{"formula": "trigonal Al2PSb", "sg": "#156", "case": "-1% [11-20] uniaxial strain", "xc": "DFT (PBEsol)", "remark": "without LO-TO splitting", "top optical phonon [cm-1]": 412}
{"formula": "Pb2SnTiO6", "sg": "Amm2", "case": "-0.5% biaxial strain in the (001) plane", "xc": "r²SCAN+rVV10", "calculated smallest direct gap [eV]": 2.670}
{"formula": "cubic ZnCd3Se4", "sg": "#215", "xc": "MACE-MPA-0 (machine-learned potential)", "longitudinal speed of sound in a polycrystal [km/s]": 3.476, "transverse speed of sound in a polycrystal [km/s]": 1.698, "elastic Debye temperature [K]": 186.0}
{"formula": "L12 NbRh3", "xc": "DFT (PBEsol)", "density [g/cm³]": 11.74, "mean distance to the nearest neighbour [Å]": 2.718, "lattice constant a [Å]": 3.844, "mean distance from the Rh site to its 12 nearest neighbours [Å]": 2.718, "experimental value": "a = 3.857 Å (diffraction)"}
{"formula": "monoclinic H2CdGeO4", "sg": "#6", "case": "under biaxial strain of -0.5% in the (001) plane", "xc": "DFT (PBEsol)", "hole mass (harmonic mean over directions) [m_e]": 1.493}
{"formula": "rhombohedral GaAl5N6", "sg": "#155", "xc": "HSE06@PBE", "calculated smallest direct gap [eV]": 3.987}
{"formula": "macedonite (lead(II) titanate)", "case": "under biaxial strain of +1% in the (001) plane", "xc": "DFT (r2SCAN)", "volume [Å³/atom]": 13.1, "experimental value": "unstrained PbTiO3 (P4mm): volume = 12.66 Å³/atom (90 K, diffraction)"}
{"formula": "LaSc2S4Br", "sg": "P4/mmm", "xc": "DFT (PBE)", "energy of formation [eV/atom]": -1.92}
{"formula": "orthorhombic NbMoN2", "sg": "#25", "case": "ε_biax = -3.6% in the (001) plane, all other strains zero", "xc": "DFT (PBEsol)", "mean distance to the nearest neighbour [Å]": 2.125, "shortest distance from N to its first shell of neighbours [Å]": 2.118, "longest distance from N to its first shell of neighbours [Å]": 2.151}
{"formula": "rhombohedral germanium(II) selenide", "xc": "DFT (PBE)", "calculated band gap [eV]": 0.28, "experimental value": "GeSe (Pnma): band gap = 1.08 eV (powder, optical reflectance)"}
{"formula": "cubic cobalt metal", "sg": "#229", "xc": "revPBE", "volume [Å³/atom]": 11.4, "experimental value": "Co (Fm-3m): volume = 11.13 Å³/atom (291 K, diffraction)"}
{"formula": "orthorhombic calcium dichloride", "sg": "#58", "xc": "LAK", "volume [Å³/atom]": 27.6, "experimental value": "volume = 28.09 Å³/atom (diffraction)"}